Relaxed structures from a DFT study of Bi on B's site in BN (F-43m)

They can include metastable forms and reference structures, such as a clean host or a free molecule. Learned potentials proposed many of the starting structures, and made any amorphous part.

A periodic cell (B139BiN140, charge +2), relaxed in r2SCAN with forces of up to 0.20 eV/Å left:
280
Lattice="0 -10.829 -7.2194 10.829 7.2194 0 7.2194 0 10.829" pbc="T T T"
N 2.759 -8.072 -6.311
N 1.123 -9.706 -6.096
N 9.708 -4.73 -6.098
B 3.642 -9.013 -5.399
B 1.82 -7.187 -5.403
B 5.416 -7.22 -5.412
B 7.189 -5.428 -5.4
B 8.933 -3.619 -5.323
B 10.84 -1.711 -5.323
N 2.757 -9.921 -4.46
N 0.908 -8.07 -4.462
N 4.522 -8.119 -4.504
N 2.715 -6.307 -4.509
N 6.309 -6.322 -4.504
N 4.517 -4.509 -4.514
N 8.073 -4.517 -4.462
N 6.317 -2.704 -4.511
N 9.928 -2.707 -4.508
B 1.816 -9.009 -3.577
B 3.614 -7.215 -3.605
B 7.217 -7.225 -3.602
B 1.807 -5.413 -3.611
B 5.41 -5.414 -3.605
B 9.01 -5.428 -3.576
B 3.617 -3.612 -3.616
B 7.192 -3.606 -3.581
B 10.827 -3.609 -3.59
B 9.011 -1.792 -3.594
B 10.825 0.031 -3.58
N 2.71 -8.114 -2.697
N 6.32 -8.124 -2.702
N 4.513 -6.316 -2.706
N 8.117 -6.323 -2.695
N 2.715 -4.52 -2.712
N 6.307 -4.511 -2.696
N 9.924 -4.514 -2.704
N 4.524 -2.712 -2.713
N 8.118 -2.703 -2.702
N 11.729 -2.703 -2.707
N 6.318 -0.902 -2.708
N 9.922 -0.896 -2.702
N 8.119 0.902 -2.708
N 11.73 0.917 -2.694
B 3.609 -9.022 -1.803
B 5.416 -7.215 -1.809
B 3.614 -5.419 -1.804
B 7.217 -5.408 -1.801
B 10.829 -5.418 -1.798
B 1.82 -3.64 -1.818
B 5.418 -3.612 -1.798
B 9.021 -3.606 -1.798
B 12.627 -3.612 -1.805
B 3.644 -1.819 -1.819
B 7.218 -1.801 -1.798
B 10.822 -1.8 -1.799
B 5.421 0 -1.808
B 9.018 0.003 -1.799
B 12.631 0.008 -1.796
B 7.216 1.799 -1.808
B 10.824 1.807 -1.8
N 1.122 -1.122 -1.12
N 4.507 -8.114 -0.91
N 8.125 -8.121 -0.902
N 2.705 -6.312 -0.899
N 6.319 -6.306 -0.912
N 9.928 -6.318 -0.901
N 4.523 -4.522 -0.9
N 8.124 -4.509 -0.901
N 11.728 -4.513 -0.904
N 2.757 -2.756 -0.908
N 6.318 -2.706 -0.899
N 9.925 -2.706 -0.902
N 13.52 -2.706 -0.916
N 4.516 -0.905 -0.904
N 8.12 -0.9 -0.9
N 11.726 -0.899 -0.904
N 6.315 0.899 -0.903
N 9.923 0.905 -0.9
N 8.115 2.701 -0.904
N 11.732 2.709 -0.901
N 9.927 4.509 -0.9
B 5.401 -9.01 -0.031
B 3.604 -7.212 -0.002
B 7.223 -7.191 -0.027
B 5.421 -5.411 -0.002
B 9.029 -5.408 -0.001
B 12.628 -5.418 -0.004
B 3.639 -3.637 0.004
B 7.222 -3.607 0.003
B 10.827 -3.608 0
B 14.407 -3.611 -0.03
B 1.897 -1.896 -0.009
B 5.422 -1.808 0.004
B 9.022 -1.804 0.002
B 12.622 -1.802 -0.005
Bi -0.001 0 0
B 3.63 -0.003 0.001
B 7.219 -0.003 0.002
B 10.823 0.001 0.002
B 5.414 1.797 -0.002
B 9.018 1.798 0.001
B 12.632 1.803 0.005
B 7.189 3.578 -0.001
B 10.827 3.592 0.003
B 8.932 5.323 0.011
N 6.312 -8.072 0.854
N 4.506 -6.305 0.898
N 8.126 -6.311 0.899
N 11.731 -6.318 0.9
N 2.708 -4.512 0.906
N 6.32 -4.511 0.904
N 9.929 -4.51 0.901
N 13.53 -4.514 0.896
N 4.518 -2.711 0.907
N 8.123 -2.707 0.903
N 11.729 -2.706 0.9
N 15.29 -2.7 0.852
N 2.712 -0.901 0.903
N 6.317 -0.904 0.904
N 9.925 -0.902 0.902
N 13.522 -0.893 0.896
N 4.512 0.9 0.906
N 8.119 0.9 0.904
N 11.725 0.906 0.903
N 6.303 2.691 0.904
N 9.921 2.706 0.906
N 8.071 4.461 0.909
N 11.728 4.51 0.903
B 7.211 -8.933 1.714
B 16.152 -3.598 1.713
B 5.401 -7.186 1.791
B 9.038 -7.204 1.792
B 7.223 -5.408 1.802
B 10.832 -5.409 1.799
B 5.421 -3.611 1.809
B 9.025 -3.607 1.803
B 12.627 -3.608 1.799
B 3.626 -1.818 1.818
B 7.222 -1.807 1.806
B 10.826 -1.804 1.804
B 14.404 -1.788 1.788
B 5.42 -0.007 1.809
B 9.023 -0.003 1.806
B 12.622 0.008 1.804
B 7.215 1.793 1.808
B 10.825 1.8 1.81
B 14.434 1.81 1.808
B 9.007 3.575 1.822
B 12.642 3.596 1.818
B 1.896 0.01 1.898
B 10.817 5.323 1.898
N 6.099 -9.708 2.488
N 8.122 -8.118 2.709
N 6.315 -6.314 2.705
N 9.933 -6.312 2.703
N 4.511 -4.511 2.708
N 8.123 -4.512 2.706
N 11.734 -4.51 2.704
N 15.338 -4.51 2.708
N 6.319 -2.709 2.71
N 9.927 -2.708 2.706
N 13.535 -2.703 2.702
N 4.517 -0.907 2.714
N 8.121 -0.904 2.708
N 11.73 -0.9 2.706
N 15.291 -0.85 2.699
N 6.315 0.897 2.711
N 9.925 0.901 2.709
N 13.521 0.917 2.708
N 8.115 2.693 2.716
N 11.728 2.706 2.712
N 13.537 4.511 2.711
N 11.729 6.319 2.712
N 9.919 4.462 2.759
B 9.118 -8.933 3.62
B 7.22 -7.2 3.607
B 10.86 -7.19 3.606
B 5.412 -5.408 3.61
B 9.029 -5.409 3.603
B 12.636 -5.409 3.605
B 7.221 -3.61 3.607
B 10.83 -3.608 3.604
B 14.421 -3.607 3.607
B 5.42 -1.811 3.613
B 9.025 -1.806 3.607
B 12.629 -1.8 3.606
B 16.152 -1.711 3.597
B 3.639 -0.004 3.641
B 7.221 -0.006 3.611
B 10.829 0 3.61
B 14.409 0.032 3.609
B 5.424 1.802 3.618
B 9.024 1.793 3.617
B 12.629 1.809 3.614
B 10.829 3.58 3.642
B 14.441 3.605 3.615
B 12.643 5.402 3.627
N 8.126 -6.317 4.51
N 11.747 -6.304 4.511
N 6.316 -4.514 4.509
N 9.93 -4.514 4.507
N 13.538 -4.511 4.513
N 4.511 -2.71 4.512
N 8.123 -2.71 4.51
N 11.736 -2.707 4.506
N 15.339 -2.707 4.509
N 6.319 -0.906 4.515
N 9.929 -0.904 4.51
N 13.535 -0.898 4.509
N 17.147 -0.898 4.51
N 4.525 0.901 4.527
N 8.122 0.896 4.516
N 11.732 0.903 4.513
N 15.337 0.909 4.513
N 9.927 2.692 4.527
N 13.535 2.71 4.515
N 11.733 4.508 4.519
N 13.538 6.313 4.517
B 7.217 -5.415 5.407
B 10.837 -5.406 5.412
B 5.411 -3.613 5.409
B 9.028 -3.615 5.402
B 12.632 -3.605 5.413
B 7.221 -1.811 5.408
B 10.837 -1.805 5.403
B 14.425 -1.791 5.423
B 5.42 -0.005 5.417
B 9.029 -0.004 5.41
B 12.638 0.004 5.41
B 16.231 0.017 5.424
B 7.224 1.803 5.413
B 10.833 1.8 5.419
B 14.436 1.811 5.416
B 9.028 3.605 5.42
B 12.636 3.607 5.421
B 14.438 5.407 5.415
N 8.123 -4.526 6.301
N 6.315 -2.714 6.311
N 9.936 -2.714 6.303
N 8.126 -0.908 6.315
N 11.746 -0.902 6.302
N 15.34 -0.899 6.317
N 6.318 0.903 6.319
N 9.931 0.899 6.316
N 13.539 0.905 6.315
N 17.142 0.907 6.319
N 11.734 2.705 6.32
N 15.339 2.709 6.317
N 13.536 4.51 6.318
N 15.338 6.312 6.314
B 7.218 -3.64 7.188
B 9.042 -1.822 7.185
B 12.639 -1.802 7.215
B 7.222 -0.002 7.202
B 10.861 0 7.19
B 14.435 0.005 7.222
B 9.038 1.813 7.206
B 12.64 1.807 7.217
B 16.236 1.805 7.219
B 10.834 3.612 7.215
B 14.435 3.606 7.215
B 16.233 5.401 7.204
N 8.129 -2.758 8.071
N 6.319 -0.902 8.118
N 9.978 -0.91 8.072
N 8.122 0.899 8.12
N 11.738 0.903 8.118
N 9.93 2.707 8.12
N 13.538 2.707 8.12
N 17.141 2.704 8.119
N 15.339 4.51 8.12
B 7.231 -1.897 8.932
B 9.118 -0.013 8.933
B 10.846 1.814 9.012
B 12.634 3.609 9.016
B 16.23 3.594 9.014
B 14.423 5.404 9.011
N 9.931 0.9 9.928
N 11.736 2.709 9.923
N 13.533 4.508 9.922

A periodic cell (B139BiN140), relaxed in r2SCAN with forces of up to 0.36 eV/Å left:
280
Lattice="0 -10.829 -7.2194 10.829 7.2194 0 7.2194 0 10.829" pbc="T T T"
Bi 0.006 -10.823 -7.217
N 2.779 -8.054 -6.309
N 1.181 -9.647 -6.037
N 9.647 -4.789 -6.04
B 3.641 -9.009 -5.393
B 1.826 -7.188 -5.399
B 5.417 -7.221 -5.408
B 7.19 -5.432 -5.395
B 8.945 -3.657 -5.336
B 10.878 -1.723 -5.336
N 4.526 -8.117 -4.497
N 2.722 -6.303 -4.506
N 6.306 -6.326 -4.498
N 4.521 -4.51 -4.515
N 6.319 -2.705 -4.514
N 9.929 -2.71 -4.507
N 2.775 -9.919 -4.44
N 0.91 -8.049 -4.444
N 8.055 -4.52 -4.443
B 1.82 -9.003 -3.578
B 3.616 -7.213 -3.603
B 7.215 -7.228 -3.598
B 1.811 -5.413 -3.611
B 5.411 -5.414 -3.603
B 9.005 -5.433 -3.575
B 3.622 -3.614 -3.618
B 7.192 -3.61 -3.581
B 10.825 -3.608 -3.602
B 9.022 -1.801 -3.607
B 10.829 0.034 -3.58
N 2.712 -8.107 -2.693
N 6.32 -8.125 -2.698
N 4.514 -6.315 -2.705
N 8.114 -6.328 -2.689
N 2.721 -4.523 -2.715
N 6.304 -4.511 -2.692
N 9.921 -4.515 -2.7
N 4.53 -2.716 -2.718
N 8.117 -2.703 -2.701
N 11.727 -2.701 -2.706
N 6.321 -0.903 -2.711
N 9.921 -0.894 -2.701
N 8.119 0.901 -2.709
N 11.732 0.924 -2.69
B 3.608 -9.018 -1.802
B 5.415 -7.213 -1.808
B 3.616 -5.418 -1.804
B 7.215 -5.41 -1.801
B 10.826 -5.418 -1.8
B 1.824 -3.639 -1.822
B 5.418 -3.614 -1.8
B 9.021 -3.607 -1.802
B 12.624 -3.608 -1.81
B 3.644 -1.824 -1.824
B 7.219 -1.802 -1.802
B 10.823 -1.799 -1.804
B 5.419 -0.003 -1.808
B 9.019 0.003 -1.802
B 12.632 0.013 -1.796
B 7.217 1.8 -1.807
B 10.826 1.814 -1.798
N 1.18 -1.183 -1.181
N 4.504 -8.108 -0.912
N 8.124 -8.124 -0.9
N 2.705 -6.308 -0.899
N 6.318 -6.302 -0.915
N 9.926 -6.321 -0.899
N 4.527 -4.525 -0.901
N 8.122 -4.509 -0.901
N 11.727 -4.513 -0.904
N 2.777 -2.775 -0.91
N 6.319 -2.707 -0.899
N 9.924 -2.704 -0.902
N 13.515 -2.703 -0.921
N 4.519 -0.908 -0.905
N 8.119 -0.9 -0.899
N 11.723 -0.894 -0.904
N 6.315 0.898 -0.902
N 9.921 0.906 -0.9
N 8.114 2.699 -0.904
N 11.732 2.71 -0.901
N 9.929 4.506 -0.897
B 5.397 -9.005 -0.028
B 3.601 -7.208 -0.004
B 7.219 -7.191 -0.027
B 5.42 -5.411 -0.004
B 9.027 -5.412 0
B 12.629 -5.417 -0.002
B 3.639 -3.638 0
B 7.221 -3.608 0.002
B 10.827 -3.608 -0.003
B 14.405 -3.607 -0.032
B 1.883 -1.884 -0.048
B 5.417 -1.808 0.003
B 9.022 -1.803 0.001
B 12.621 -1.798 -0.009
B 3.617 -0.004 0.002
B 7.216 -0.002 0.002
B 10.822 0.005 0
B 5.409 1.795 0.001
B 9.017 1.802 0.003
B 12.63 1.811 0.003
B 7.187 3.576 0.003
B 10.825 3.605 0.003
B 8.943 5.335 0.049
N 6.309 -8.053 0.836
N 15.271 -2.698 0.832
N 4.502 -6.299 0.895
N 8.126 -6.311 0.898
N 11.73 -6.319 0.9
N 2.705 -4.51 0.905
N 6.32 -4.511 0.903
N 9.929 -4.509 0.9
N 13.528 -4.514 0.895
N 4.518 -2.712 0.907
N 8.123 -2.706 0.904
N 11.728 -2.704 0.897
N 2.712 -0.899 0.9
N 6.317 -0.905 0.906
N 9.923 -0.9 0.903
N 13.516 -0.888 0.891
N 4.513 0.898 0.909
N 8.117 0.899 0.906
N 11.722 0.909 0.902
N 6.298 2.686 0.907
N 9.917 2.703 0.909
N 8.051 4.442 0.913
N 11.723 4.508 0.9
B 7.172 -8.947 1.727
B 16.164 -3.561 1.724
B 5.396 -7.185 1.786
B 9.028 -7.217 1.803
B 7.222 -5.412 1.803
B 10.832 -5.412 1.8
B 5.417 -3.61 1.808
B 9.026 -3.609 1.803
B 12.632 -3.607 1.798
B 3.612 -1.807 1.808
B 7.22 -1.807 1.807
B 10.827 -1.803 1.802
B 14.405 -1.783 1.783
B 5.415 -0.006 1.811
B 9.021 -0.002 1.808
B 12.62 0.012 1.801
B 7.21 1.791 1.812
B 10.822 1.805 1.809
B 14.429 1.815 1.805
B 9.002 3.575 1.827
B 12.629 3.61 1.808
B 1.883 0.049 1.887
B 10.777 5.336 1.886
N 6.04 -9.651 2.429
N 8.119 -8.117 2.711
N 6.314 -6.311 2.702
N 9.935 -6.312 2.703
N 4.508 -4.509 2.707
N 8.125 -4.512 2.705
N 11.735 -4.51 2.702
N 15.335 -4.507 2.71
N 6.32 -2.71 2.71
N 9.929 -2.707 2.704
N 13.532 -2.701 2.698
N 4.518 -0.908 2.716
N 8.122 -0.906 2.71
N 11.729 -0.899 2.704
N 15.272 -0.831 2.695
N 6.315 0.894 2.716
N 9.923 0.9 2.711
N 13.515 0.924 2.705
N 8.11 2.687 2.723
N 11.724 2.706 2.713
N 13.531 4.514 2.708
N 11.724 6.322 2.715
N 9.914 4.444 2.779
B 7.221 -7.212 3.606
B 10.863 -7.19 3.61
B 5.411 -5.411 3.607
B 9.03 -5.414 3.604
B 12.643 -5.408 3.607
B 7.221 -3.613 3.608
B 10.835 -3.61 3.603
B 14.434 -3.607 3.606
B 5.417 -1.81 3.613
B 9.027 -1.808 3.608
B 12.635 -1.801 3.603
B 16.165 -1.724 3.558
B 3.639 0 3.644
B 7.22 -0.007 3.616
B 10.829 0 3.61
B 14.408 0.034 3.603
B 5.423 1.802 3.623
B 9.021 1.791 3.622
B 12.625 1.813 3.61
B 10.822 3.579 3.644
B 14.435 3.611 3.61
B 12.631 5.413 3.615
B 9.105 -8.947 3.659
N 8.128 -6.316 4.508
N 11.754 -6.3 4.513
N 6.316 -4.514 4.508
N 9.935 -4.515 4.504
N 13.539 -4.511 4.513
N 4.51 -2.71 4.511
N 8.125 -2.713 4.509
N 11.739 -2.708 4.503
N 15.337 -2.709 4.504
N 6.319 -0.908 4.516
N 9.93 -0.906 4.51
N 13.535 -0.897 4.505
N 17.15 -0.895 4.505
N 4.529 0.902 4.535
N 8.121 0.893 4.519
N 11.731 0.902 4.512
N 15.336 0.912 4.511
N 9.924 2.686 4.534
N 13.533 2.711 4.513
N 11.73 4.507 4.522
N 13.536 6.314 4.518
B 7.221 -5.421 5.405
B 10.842 -5.406 5.413
B 5.412 -3.612 5.41
B 9.031 -3.619 5.401
B 12.64 -3.607 5.411
B 7.222 -1.812 5.412
B 10.841 -1.809 5.401
B 14.439 -1.802 5.41
B 5.421 -0.003 5.424
B 9.028 -0.008 5.415
B 12.641 0.001 5.406
B 16.242 0.006 5.412
B 7.222 1.801 5.421
B 10.829 1.795 5.423
B 14.438 1.81 5.415
B 9.024 3.6 5.425
B 12.633 3.609 5.42
B 14.437 5.41 5.415
N 8.126 -4.531 6.295
N 6.315 -2.715 6.309
N 9.942 -2.72 6.297
N 8.128 -0.912 6.313
N 11.753 -0.905 6.296
N 15.343 -0.902 6.313
N 6.318 0.903 6.32
N 9.933 0.895 6.316
N 13.54 0.904 6.314
N 17.143 0.908 6.317
N 11.732 2.704 6.321
N 15.339 2.71 6.317
N 13.536 4.51 6.32
N 15.337 6.313 6.313
B 7.223 -3.642 7.186
B 9.047 -1.828 7.185
B 12.644 -1.805 7.21
B 7.222 -0.004 7.215
B 10.863 -0.007 7.189
B 14.44 0 7.216
B 9.027 1.8 7.22
B 12.639 1.804 7.219
B 16.239 1.806 7.218
B 10.829 3.606 7.221
B 14.439 3.61 7.22
B 16.243 5.411 7.216
N 8.132 -2.778 8.051
N 6.322 -0.9 8.116
N 9.999 -0.916 8.053
N 8.119 0.893 8.118
N 11.741 0.901 8.117
N 9.927 2.702 8.124
N 13.539 2.707 8.12
N 17.142 2.703 8.118
N 15.342 4.513 8.123
B 7.269 -1.886 8.944
B 9.105 -0.053 8.945
B 10.834 1.802 9.023
B 12.635 3.608 9.02
B 16.24 3.606 9.024
B 14.435 5.414 9.021
N 9.934 0.894 9.932
N 11.737 2.707 9.924
N 13.532 4.508 9.923

A periodic cell (B139BiN140, charge +1, atomic moments summing to 0.7 μB), relaxed in r2SCAN:
280
Lattice="0 -10.829 -7.2194 10.829 7.2194 0 7.2194 0 10.829" pbc="T T T"
N 2.769 -8.063 -6.31
N 1.152 -9.677 -6.067
N 9.677 -4.76 -6.069
B 3.642 -9.011 -5.396
B 1.823 -7.188 -5.401
B 5.416 -7.221 -5.41
B 7.189 -5.43 -5.397
B 8.939 -3.638 -5.33
B 10.859 -1.718 -5.33
N 0.909 -8.06 -4.453
N 4.524 -8.118 -4.5
N 2.719 -6.305 -4.508
N 6.308 -6.324 -4.501
N 4.519 -4.51 -4.514
N 8.063 -4.519 -4.453
N 6.318 -2.704 -4.513
N 9.928 -2.708 -4.507
N 2.766 -9.92 -4.45
B 1.818 -9.006 -3.578
B 3.615 -7.214 -3.604
B 7.216 -7.227 -3.6
B 1.81 -5.413 -3.611
B 5.41 -5.414 -3.604
B 9.007 -5.431 -3.575
B 3.62 -3.613 -3.617
B 7.192 -3.608 -3.581
B 10.825 -3.609 -3.596
B 9.017 -1.796 -3.601
B 10.828 0.033 -3.58
N 2.711 -8.11 -2.695
N 6.32 -8.124 -2.7
N 4.513 -6.316 -2.706
N 8.116 -6.325 -2.692
N 2.718 -4.521 -2.714
N 6.305 -4.51 -2.694
N 9.922 -4.515 -2.702
N 4.527 -2.714 -2.715
N 8.117 -2.703 -2.701
N 11.728 -2.702 -2.707
N 6.319 -0.903 -2.709
N 9.922 -0.895 -2.702
N 8.119 0.901 -2.708
N 11.731 0.921 -2.691
B 3.608 -9.019 -1.803
B 5.415 -7.214 -1.809
B 3.615 -5.419 -1.804
B 7.216 -5.409 -1.802
B 10.828 -5.418 -1.799
B 1.822 -3.64 -1.82
B 5.418 -3.613 -1.799
B 9.021 -3.606 -1.8
B 12.625 -3.61 -1.808
B 3.644 -1.822 -1.821
B 7.219 -1.801 -1.8
B 10.822 -1.799 -1.802
B 5.42 -0.001 -1.808
B 9.018 0.002 -1.8
B 12.631 0.011 -1.796
B 7.217 1.8 -1.807
B 10.825 1.81 -1.799
N 1.15 -1.153 -1.151
N 4.505 -8.111 -0.911
N 8.125 -8.123 -0.902
N 2.705 -6.31 -0.9
N 6.319 -6.304 -0.914
N 9.927 -6.319 -0.9
N 4.525 -4.524 -0.9
N 8.122 -4.509 -0.901
N 11.728 -4.512 -0.904
N 2.767 -2.766 -0.909
N 6.318 -2.707 -0.899
N 9.925 -2.704 -0.902
N 13.517 -2.704 -0.919
N 4.518 -0.907 -0.905
N 8.119 -0.901 -0.899
N 11.724 -0.896 -0.904
N 6.315 0.899 -0.903
N 9.921 0.906 -0.9
N 8.115 2.7 -0.904
N 11.732 2.709 -0.901
N 9.927 4.507 -0.899
B 5.399 -9.007 -0.03
B 3.603 -7.209 -0.003
B 7.221 -7.191 -0.027
B 5.421 -5.412 -0.004
B 9.028 -5.41 0
B 12.629 -5.417 -0.002
B 3.638 -3.637 0.002
B 7.221 -3.608 0.002
B 10.827 -3.607 -0.002
B 14.406 -3.608 -0.032
B 1.889 -1.89 -0.028
B 5.42 -1.808 0.003
B 9.022 -1.803 0.002
B 12.621 -1.8 -0.008
Bi 0.001 0 0
B 3.623 -0.004 0.001
B 7.218 -0.002 0.002
B 10.822 0.003 0.001
B 5.411 1.796 0
B 9.017 1.8 0.002
B 12.631 1.807 0.004
B 7.188 3.577 0.001
B 10.826 3.598 0.003
B 8.938 5.329 0.03
N 6.31 -8.063 0.844
N 15.28 -2.699 0.841
N 4.504 -6.302 0.897
N 8.126 -6.311 0.898
N 11.73 -6.318 0.9
N 2.706 -4.511 0.906
N 6.32 -4.511 0.903
N 9.928 -4.509 0.9
N 13.529 -4.513 0.895
N 4.518 -2.712 0.907
N 8.122 -2.707 0.903
N 11.729 -2.704 0.898
N 2.712 -0.901 0.902
N 6.317 -0.904 0.905
N 9.924 -0.901 0.903
N 13.519 -0.89 0.893
N 4.512 0.899 0.908
N 8.117 0.899 0.906
N 11.723 0.908 0.902
N 6.3 2.688 0.905
N 9.918 2.704 0.908
N 8.06 4.451 0.911
N 11.725 4.509 0.902
B 7.191 -8.94 1.72
B 16.158 -3.58 1.718
B 5.398 -7.185 1.788
B 9.032 -7.21 1.797
B 7.223 -5.409 1.802
B 10.832 -5.41 1.799
B 5.419 -3.61 1.808
B 9.026 -3.608 1.803
B 12.629 -3.608 1.798
B 3.619 -1.813 1.813
B 7.221 -1.807 1.806
B 10.827 -1.803 1.803
B 14.404 -1.785 1.785
B 5.418 -0.007 1.811
B 9.022 -0.002 1.807
B 12.621 0.01 1.802
B 7.212 1.792 1.81
B 10.823 1.802 1.809
B 14.431 1.813 1.807
B 9.004 3.575 1.825
B 12.635 3.603 1.813
B 1.889 0.03 1.892
B 10.796 5.33 1.892
N 6.069 -9.679 2.458
N 8.121 -8.117 2.709
N 6.314 -6.311 2.703
N 9.934 -6.312 2.702
N 4.51 -4.51 2.707
N 8.124 -4.512 2.705
N 11.735 -4.51 2.702
N 15.335 -4.509 2.708
N 6.32 -2.71 2.709
N 9.928 -2.707 2.705
N 13.533 -2.702 2.699
N 4.517 -0.907 2.715
N 8.122 -0.905 2.709
N 11.729 -0.899 2.705
N 15.282 -0.841 2.697
N 6.315 0.895 2.714
N 9.924 0.9 2.711
N 13.517 0.92 2.707
N 8.112 2.69 2.719
N 11.725 2.707 2.713
N 13.534 4.512 2.71
N 11.727 6.32 2.714
N 9.916 4.453 2.769
B 9.111 -8.94 3.639
B 7.22 -7.206 3.606
B 10.862 -7.189 3.608
B 5.412 -5.409 3.609
B 9.03 -5.412 3.603
B 12.64 -5.408 3.606
B 7.222 -3.611 3.608
B 10.832 -3.609 3.603
B 14.427 -3.606 3.606
B 5.419 -1.811 3.612
B 9.026 -1.807 3.607
B 12.632 -1.8 3.604
B 16.159 -1.718 3.577
B 3.64 -0.001 3.643
B 7.22 -0.007 3.613
B 10.829 0 3.61
B 14.409 0.033 3.605
B 5.423 1.802 3.62
B 9.022 1.792 3.62
B 12.626 1.811 3.612
B 10.825 3.58 3.643
B 14.438 3.608 3.613
B 12.637 5.407 3.621
N 8.127 -6.317 4.509
N 11.751 -6.301 4.512
N 6.317 -4.514 4.509
N 9.933 -4.514 4.505
N 13.539 -4.51 4.513
N 4.511 -2.71 4.511
N 8.125 -2.712 4.509
N 11.737 -2.708 4.504
N 15.338 -2.708 4.506
N 6.319 -0.908 4.516
N 9.93 -0.905 4.51
N 13.536 -0.897 4.506
N 17.149 -0.896 4.507
N 4.528 0.902 4.531
N 8.121 0.894 4.518
N 11.731 0.902 4.512
N 15.337 0.911 4.512
N 9.926 2.688 4.53
N 13.534 2.71 4.514
N 11.731 4.508 4.521
N 13.538 6.314 4.518
B 7.219 -5.418 5.406
B 10.84 -5.406 5.412
B 5.412 -3.612 5.41
B 9.03 -3.617 5.402
B 12.636 -3.605 5.412
B 7.221 -1.812 5.41
B 10.839 -1.807 5.402
B 14.433 -1.797 5.416
B 5.421 -0.004 5.42
B 9.029 -0.006 5.412
B 12.64 0.002 5.407
B 16.237 0.011 5.418
B 7.223 1.802 5.416
B 10.831 1.797 5.421
B 14.437 1.81 5.416
B 9.026 3.602 5.423
B 12.635 3.608 5.42
B 14.438 5.408 5.415
N 8.125 -4.529 6.298
N 6.316 -2.714 6.31
N 9.939 -2.717 6.3
N 8.127 -0.911 6.314
N 11.75 -0.903 6.298
N 15.341 -0.9 6.315
N 6.319 0.903 6.319
N 9.932 0.896 6.317
N 13.539 0.904 6.314
N 17.143 0.908 6.319
N 11.733 2.704 6.32
N 15.34 2.709 6.317
N 13.536 4.511 6.319
N 15.337 6.313 6.314
B 7.221 -3.642 7.187
B 9.044 -1.825 7.185
B 12.642 -1.803 7.212
B 7.223 -0.003 7.208
B 10.863 -0.005 7.189
B 14.437 0.003 7.219
B 9.032 1.806 7.213
B 12.639 1.806 7.218
B 16.237 1.805 7.218
B 10.832 3.609 7.218
B 14.437 3.608 7.218
B 16.238 5.406 7.21
N 8.13 -2.769 8.061
N 6.32 -0.902 8.117
N 9.989 -0.913 8.062
N 8.121 0.896 8.119
N 11.74 0.902 8.117
N 9.928 2.705 8.122
N 13.538 2.707 8.12
N 17.142 2.703 8.118
N 15.34 4.511 8.121
B 7.249 -1.892 8.939
B 9.111 -0.033 8.94
B 10.84 1.808 9.018
B 12.634 3.609 9.018
B 16.235 3.6 9.019
B 14.429 5.409 9.016
N 9.933 0.897 9.93
N 11.737 2.709 9.924
N 13.533 4.508 9.923

A periodic cell (B63BiN64, charge +2), relaxed in HSE06 with forces of up to 0.24 eV/Å left:
128
Lattice="-7.2194 0 7.2194 0 7.2194 7.2194 -7.2194 7.2194 0" pbc="T T T"
B -3.61 3.609 0.005
B -3.62 1.812 1.814
B -5.407 3.599 1.814
B -1.814 3.619 1.814
B -3.6 5.405 1.814
N -2.709 2.708 2.707
N -4.511 4.51 2.707
N -6.319 6.318 2.709
N -8.121 8.119 2.709
B -3.61 0.003 3.609
B -5.407 1.812 3.601
B -1.814 1.812 3.62
B -7.215 3.609 3.609
B -3.61 3.609 3.611
B -0.005 3.608 3.61
B -9.029 5.41 3.63
B -5.407 5.405 3.62
B -1.813 5.406 3.601
B -7.22 7.218 3.626
B -3.611 7.214 3.609
B -5.411 9.027 3.63
N -4.512 2.707 4.51
N -6.315 4.512 4.511
N -2.709 4.51 4.51
N -8.122 6.316 4.513
N -4.513 6.314 4.512
N -9.927 8.123 4.512
N -6.317 8.121 4.513
N -8.125 9.925 4.511
B -3.601 1.812 5.407
B -9.03 3.63 5.41
B -5.407 3.618 5.407
B -1.813 3.599 5.407
B -10.808 5.409 5.41
B -7.217 5.417 5.418
B -3.62 5.406 5.407
B -9.022 7.221 5.418
B -5.418 7.215 5.418
B -7.223 9.02 5.418
B -3.632 9.028 5.41
B -5.41 10.806 5.41
N -6.321 2.708 6.318
N -8.123 4.514 6.315
N -4.513 4.512 6.313
N -9.925 6.316 6.315
N -6.318 6.317 6.316
N -2.709 6.319 6.318
N -11.73 8.118 6.318
N -8.122 8.12 6.316
N -4.515 8.121 6.315
N -9.926 9.925 6.313
N -6.317 9.923 6.315
N -8.119 11.728 6.318
B -7.221 3.626 7.22
B -3.61 3.609 7.216
B -9.022 5.417 7.223
B -5.418 5.417 7.216
B -10.813 7.218 7.22
B -7.22 7.218 7.219
B -3.626 7.219 7.22
B -9.021 9.02 7.216
B -5.418 9.02 7.223
B -12.554 9.104 7.229
B -7.219 10.811 7.22
B -9.105 12.552 7.228
N -8.121 2.709 8.118
N -9.927 4.512 8.123
N -6.318 4.514 8.12
N -11.73 6.317 8.118
N -8.122 6.316 8.12
N -4.515 6.316 8.12
N -9.924 8.12 8.12
N -6.318 8.12 8.12
N -2.71 8.12 8.118
N -8.122 9.922 8.12
N -4.513 9.925 8.123
N -11.699 9.959 8.122
N -9.96 11.697 8.122
N -6.319 11.727 8.118
N -13.338 8.322 8.327
N -8.321 13.335 8.325
B -5.411 3.629 9.028
B -7.223 5.417 9.021
B -3.63 5.41 9.028
B -9.022 7.215 9.021
B -5.418 7.222 9.021
B -10.809 9.027 9.028
B -7.217 9.02 9.021
B -9.028 10.808 9.028
B -12.555 7.225 9.106
B -14.433 9.103 9.105
B -7.226 12.553 9.105
B -9.104 14.431 9.105
N -8.125 4.512 9.925
N -9.926 6.313 9.924
N -6.317 6.316 9.922
N -8.122 8.121 9.922
N -4.514 8.124 9.925
N -9.927 9.925 9.924
N -6.315 9.925 9.925
N -11.732 11.731 9.923
N -11.698 8.123 9.958
N -13.534 9.96 9.958
N -8.125 11.697 9.958
N -9.961 13.533 9.958
B -5.41 5.409 10.807
B -7.22 7.218 10.813
B -9.029 9.028 10.807
B -10.829 10.828 10.828
N -8.119 6.319 11.728
N -9.961 8.124 11.695
N -6.321 8.118 11.728
N -11.732 9.925 11.729
N -8.126 9.96 11.695
N -13.533 11.696 11.695
N -9.927 11.731 11.729
N -11.698 13.532 11.695
B -9.107 7.228 12.553
B -7.23 9.106 12.553
B -14.429 12.55 12.553
B -12.552 14.428 12.553
N -8.33 8.33 13.333
N -13.329 13.326 13.333
N -9.962 9.961 13.53
N -11.697 11.696 13.53
Bi -7.221 7.217 14.427
B -9.106 9.105 14.432
B -12.553 12.551 14.432
